Formula & Symmetry & Method & Volume [Å³ per atom] & experiment \\
\hline
Be31CoO32 & Fmm2 & r2SCAN0 & 7.1 & - \\
cubic Ba$_{2}$MnTeO$_{6}$ & Fm$\bar{3}$m & hybrid DFT (HSE06) & 13.9 & volume = 13.82 Å³/atom (2 K, diffraction) \\